Relaxed structures from a DFT study of interstitial O in GeSe2 (I-42d)

They can include metastable forms and reference structures, such as a clean host or a free molecule. Learned potentials proposed many of the starting structures, and made any amorphous part.

A periodic cell (Ge16OSe32, charge +1, atomic moments summing to 0.7 μB), relaxed in r2SCAN+rVV10 with forces of up to 0.14 eV/Å left:
49
Lattice="-11.5864 0 0 0 -11.5864 0 -5.7932 -5.7932 9.6418" pbc="T T T"
Ge -5.846 -11.626 0.087
Ge -0.145 -5.605 0.072
Se -1.682 -1.582 0.829
Se -4.12 -4.306 1.042
Se -10.369 -10.167 1.082
O -11.046 -4.287 1.121
Se -4.36 -10.127 1.171
Se -7.145 -7.161 1.162
Se -1.591 -7.148 1.166
Se -7.143 -1.561 1.383
Ge -11.902 -3.027 2.112
Ge -11.775 -8.703 2.308
Ge -5.793 -8.674 2.384
Ge -5.422 -2.818 2.421
Se -8.456 -4.4 2.912
Se -10.604 -13.055 3.327
Se -7.302 -10.107 3.513
Se -10.288 -7.281 3.454
Se -4.091 -12.881 3.626
Se -13.134 -10.157 3.582
Se -4.342 -7.271 3.624
Se -13.173 -4.368 3.603
Se -6.347 -4.488 3.879
Ge -9.253 -2.925 4.601
Ge -8.808 -8.678 4.662
Ge -2.934 -8.716 4.843
Ge -14.381 -14.381 4.914
Se -7.487 -13.228 5.621
Se -10.197 -10.211 5.835
Se -7.465 -7.144 5.881
Se -13.075 -7.237 6.011
Se -4.36 -10.174 6.064
Se -10.511 -4.267 6.112
Se -12.992 -12.974 6.213
Se -4.278 -4.141 6.217
Ge -8.725 -11.683 6.985
Ge -8.924 -5.721 7.11
Ge -14.521 -5.827 7.262
Ge -14.482 -11.509 7.359
Se -7.298 -10.168 8.165
Se -7.376 -15.929 8.275
Se -16.053 -7.263 8.343
Se -10.289 -7.211 8.346
Se -10.123 -13.007 8.363
Se -13.026 -10.036 8.503
Se -13.169 -16.013 8.617
Se -15.929 -12.823 8.719
Ge -5.974 -5.822 9.479
Ge -11.499 -11.505 9.586

A periodic cell (Ge16OSe32, charge +4), relaxed in DD-RSH-CAM:
49
Lattice="-11.5864 0 0 0 -11.5864 0 -5.7932 -5.7932 9.6418" pbc="T T T"
Ge -0.098 -5.801 0.009
Ge -5.565 -0.117 0.126
Ge -0.314 -11.434 0.174
Se -1.6 -7.285 1.064
Se -7.04 -7.135 1.116
O -11.259 -10.159 1.221
Se -8.604 -10.19 1.213
Se -4.136 -10.193 1.237
Se -10.296 -4.348 1.234
Se -4.179 -4.274 1.197
Se -7.116 -1.622 1.185
Se -1.638 -1.464 1.308
Ge -11.871 -8.841 2.244
Ge -5.535 -8.555 2.234
Ge -11.692 -2.877 2.449
Ge -5.694 -3.029 2.519
Se -10.142 -7.476 3.13
Se -7.208 -10.139 3.17
Se -10.019 -13.091 3.459
Se -7.212 -4.443 3.615
Se -4.346 -7.177 3.692
Se -4.377 -13.065 3.764
Se -13.131 -10.078 3.806
Se -13.06 -4.287 3.761
Ge -8.847 -8.74 4.602
Ge -8.662 -2.965 4.768
Ge -14.457 -14.446 5.024
Ge -14.524 -8.581 4.975
Se -10.142 -10.311 5.761
Se -7.336 -7.392 5.815
Se -7.2 -13.098 5.948
Se -10.158 -4.443 5.86
Se -4.366 -10.09 6.129
Se -13.03 -12.969 6.162
Se -13.15 -7.122 6.268
Se -4.387 -4.222 6.252
Ge -8.636 -11.574 7.093
Ge -8.725 -5.889 7.059
Ge -14.476 -11.499 7.353
Ge -14.66 -5.743 7.443
Se -7.357 -15.985 8.256
Se -10.122 -12.949 8.299
Se -7.243 -10.125 8.341
Se -10.154 -7.3 8.329
Se -12.947 -10.024 8.45
Se -15.917 -12.955 8.508
Se -13.046 -15.923 8.873
Se -15.974 -7.017 8.903
Ge -11.421 -11.447 9.581
